C$_{2}$H$_{4}$N$_{2}$S$_{2}$ in P2$_{1}$/c, #14 (P = 4 GPa) was studied in vdW-DF-cx, where its mean atomic volume equals 9.9 A^3/atom.
ditungsten boride (W$_{2}$B) in I4/mcm, #140 (P = 6 GPa) was studied in GGA-PBEsol, where its mean atomic volume equals 11.9 A^3/atom. In experiments on W2B (I4/mcm) at ambient pressure, the volume is 12.26 Å³/atom (diffraction).
Within rVV10, C$_{6}$H$_{7}$BrO$_{3}$ in P1, #1 is found to have a ΔE$_{f}$ of -0.28 eV atom⁻¹.
Hf$_{3}$Te$_{2}$ in I4/mmm, #139 was studied in r²SCAN+D3(BJ), where its lattice parameter along the a axis equals 3.678 Å, its c lattice constant equals 18.19 Å, its density ρ equals 10.67 g cm⁻³, its ⟨d$_{NN}$⟩ equals 2.933 Å, its shortest Te–neighbor distance in the first coordination shell equals 2.911 Å and its longest Te bond length in the first coordination shell equals 3.024 Å. Experimentally, Hf3Te2 (I4/mmm) has a = 3.684, c = 17.901 Å (cell quoted from ICSD entry 75936).
Within LMBJ, double perovskite strontium aluminum niobate (remark: doubtful) is found to have a m$_{e}$* of 1.22 mₑ.
IrNiSi in P4/nmm (at 6 GPa) was studied in r²SCAN+rVV10, where its density of states within about 0.2 eV of the Fermi energy equals 0.744 states/eV per atom.
Within GW (G₀W₀@HSE06), CH4N2O in Pnma is found to have a calculated band gap E$_{g}$ of 8.37 eV.
BaLaTi$_{2}$O$_{5}$ in P4/mmm, #123 was studied in SCAN, where its density of states within about 0.2 eV of the Fermi energy equals 0.381 states/eV per atom.
CrRu$_{5}$Si$_{4}$ in P4/mmm, #123 was studied in HSE06 hybrid DFT (remark: not the ground state), where its density of states within about 0.2 eV of the Fermi energy equals 0.189 states/eV per atom and its maximum spin magnetic moment on a single atom equals 3.014 Bohr magnetons.
Within HSE06 hybrid DFT, zinc-blende ZnO ([110]–[001] shear strain: +1.12%) is found to have an absorption edge at α = 10 μm⁻¹ of 2.566 eV, a power reflection coefficient at 589 nm of 14.95 %, a refractive index at 589 nm of 2.261, an extinction coefficient at 589 nm of 0.000, a refractive index at 193 nm of 1.921 and an extinction coefficient at 193 nm of 0.413. In the lab, unstrained ZnO (P63mc) shows a refractive index of 1.99 (at 589 nm).
Within MACE-MPA-0 (machine-learned potential), Sr$_{2}$In$_{2}$Bi in Cmmm, #65 (remark: doubtful: it relaxed to a cell whose proportions differ from the given one's by over 8%) is found to have a mean atomic volume of 32.9 A^3/atom.
Ca$_{4}$HgTe$_{4}$S in Immm, #71 was studied in DFT-LDA (remark: doubtful: it includes the strain energy of another functional's geometry), where its ΔE$_{f}$ equals -1.49 eV atom⁻¹.
Within GGA-PBEsol, Hf$_{2}$TiIrO$_{8}$ in C2/m, #12 ((001)-plane biaxial strain: -3%) is found to have a magnetic moment per atom of 0.08 Bohr magnetons per atom.
Within WC, AuVF$_{6}$ in R-3, #148 is found to have a ΔE$_{f}$ of -2.16 eV atom⁻¹.
PCl$_{2}$ in P-1, #2 was studied in PBE0, where its calculated band gap E$_{g}$ equals 4.10 eV.
Within HSE06+D3, nitronium nitrate (dinitrogen pentoxide) is found to have a m$_{e}$* of 6.51 mₑ.
Li$_{14}$MnCuO$_{9}$ in P3, #143 was studied in r2SCAN meta-GGA (remark: doubtful: the run may have ended in a false, metastable or unconverged electronic or spin state), where its density of states within about 0.4 eV of the Fermi energy equals 0.290 states/eV per atom, its spin polarization P close to the Fermi level equals -5.84 % and its maximum spin magnetic moment on a single atom equals 3.602 Bohr magnetons.
Mn3Sn in Fm-3m (-4.5% uniaxial strain along [001]) was studied in HSE06 hybrid DFT (remark: not the ground state; doubtful), where its mean atomic volume equals 18.2 A^3/atom. In the lab, unstrained Mn3Sn (P63/mmc) shows a volume of 15.77 Å³/atom (diffraction).
Within r2SCAN meta-GGA, AgCu2GaS4 in Pmn21 is found to have a mean atomic volume of 19.2 A^3/atom.
Within AM05, TaPd3Si5 in Imm2 (remark: doubtful: it includes the strain energy of another functional's geometry) is found to have a ΔE$_{f}$ of -0.22 eV atom⁻¹.
NbMo$_{2}$CrN$_{2}$ in P4mm, #99 was studied in PBEsol+DMFT, where its largest screened d-shell local moment in the paramagnetic phase equals 2.080 Bohr magnetons and its maximum equal-time d-shell moment equals 2.659 Bohr magnetons.
NaBeAs in P63/mmc (-1% biaxial strain in the (10-10) plane) was studied in GGA-PBEsol, where its ε(0) equals 12.1.
SrAg$_{2}$GeS$_{2}$Se$_{2}$ in P1, #1 (P1 atomic arrangement with 56% mixed pairs) was studied in HSE06 hybrid DFT, where its ΔE$_{f}$ equals -0.81 eV atom⁻¹.
Hf$_{3}$ZrN$_{4}$O$_{2}$ in Amm2, #38 was studied in r2SCAN meta-GGA, where its lattice parameter along the a axis equals 5.641 Å, its unit-cell parameter b equals 5.641 Å, its c lattice constant equals 10.88 Å, its density ρ equals 6.855 g cm⁻³ and its ⟨d$_{NN}$⟩ equals 2.018 Å.
Within PBEsol+SOC, UPtAs$_{2}$ in P4/nmm, #129 is found to have a density of states within about 0.2 eV of the Fermi energy of 1.263 states/eV per atom, a maximum spin magnetic moment on a single atom of 0.828 Bohr magnetons and a largest absolute orbital contribution to an atom's magnetic moment of 1.420 Bohr magnetons.
Within r²SCAN+SOC, BaBi$_{2}$ in Fd-3m, #227 is found to have a ΔE$_{f}$ of -0.64 eV atom⁻¹.
Within WC, Ti$_{2}$Rh$_{2}$Co$_{2}$ZnAl in Imma, #74 is found to have a density of states within about 0.4 eV of the Fermi energy of 0.581 states/eV per atom.
InAl2P3 in C2/m (at 1 GPa) was studied in DFT-LDA (remark: doubtful), where its m$_{e}$* equals 0.23 mₑ.
Within GGA-PBEsol, RbZnAuTe$_{2}$ in Cmme, #67 ((010)-plane biaxial strain: -1.2%) is found to have an E$_{strain}$ of 0.980 meV atom⁻¹ and a mean in-plane normal stress in the tension-positive convention of -0.385 GPa.
Cu$_{2}$BiAlSe$_{4}$ in I-42m, #121 was studied in r2SCAN meta-GGA, where its density ρ equals 5.758 g cm⁻³, its ⟨d$_{NN}$⟩ equals 2.466 Å, its lattice parameter along the a axis equals 5.915 Å, its c lattice constant equals 11.19 Å and its average distance from the Bi site to its 4 nearest neighbors equals 2.837 Å.
Within PBEsol+D3, C$_{4}$N$_{5}$Se$_{3}$ in P-1, #2 (P = 4.5 GPa) is found to have a calculated band gap E$_{g}$ of 0.00 eV.
copper(II) hexafluorozirconate (CuZrF$_{6}$) in R-3, #148 was studied in rev-vdW-DF2, where its ΔE$_{f}$ equals -2.96 eV atom⁻¹.